Simulation summary

FeCoPtPd (Pmmm); EAM (force field); volume: 13.0 A^3/atom
HfN (P6_3/mmc); DFT (PBE); N(E) within ~0.2 eV of E_F: 0.262 states/eV per atom; mean Fermi speed: 4.991 10⁵ m/s; orientationally averaged unscreened plasma frequency: 5.353 eV; ħω_p,ab: 3.744 eV; Drude ħω_p (c-axis component): 7.611 eV; direction-averaged ρλ: 12.64 10⁻¹⁶ Ω m²; vs observed: HfN (Fm-3m): plasma energy 7.3 eV (film, 295 K, Drude-Lorentz fit to published optical spectra), plasma energy 8.09 eV (film, 295 K, Drude-Lorentz fit to published optical spectra), plasma energy 8.01 eV (film, 295 K, Drude-Lorentz fit to published optical spectra)
Ti3CrCN3 (Cm), -2% uniaxial strain along [001]; DFT (PBEsol); calculated band gap: 0.00 eV
GaAl2Sb3 (Imm2), +1% uniaxial strain parallel to [010]; AM05; directionally averaged hole effective mass (harmonic mean): 0.111 m0
Hf3ZrO8 (Amm2), (001)-plane biaxial strain: +0.75%; DFT-LDA; calculated minimum direct band gap: 4.304 eV
CoPd2Si6 (I4/mmm); PET-OMat-S (machine-learned potential); elastic stiffness coefficient c44: 26.66 GPa
Zr2SnSiO8 (Pmmm); DFT (PBEsol); ΔH_f: -2.72 eV/atom
Li4PbN2 (I4_1/amd); HSEsol (remark: doubtful: the step to a band edge, which was taken from another method's bands, may not hold here); calculated minimum direct band gap: 0.692 eV
Ba2InSbSe5 (Cmc2_1), (001)-plane biaxial strain: -3%; CHGNet 0.3.0 (machine-learned potential); volume: 31.3 A^3/atom; vs observed: unstrained Ba2InSbSe5 (Cmc21): volume 29.56 Å³/atom (153 K, diffraction)
Hf2Zr2C3N (R3m); SCAN (remark: doubtful: it includes the strain energy of another functional's geometry); ΔH_f: -1.35 eV/atom
SrPbTi2O6 (P4/mmm); vdW-DF-cx; calculated band gap: 1.87 eV; vs observed: Pb0.5Sr0.5TiO3 (alloy): optical gap 3.55 eV (film)
CuGaF4 (R-3m); SevenNet-0 (machine-learned potential); elastic stiffness coefficient c11: 88.61 GPa; elastic stiffness coefficient c12: 117.3 GPa; elastic stiffness coefficient c13: 89.46 GPa; elastic stiffness coefficient c33: 129.1 GPa; elastic stiffness coefficient c44: 9.21 GPa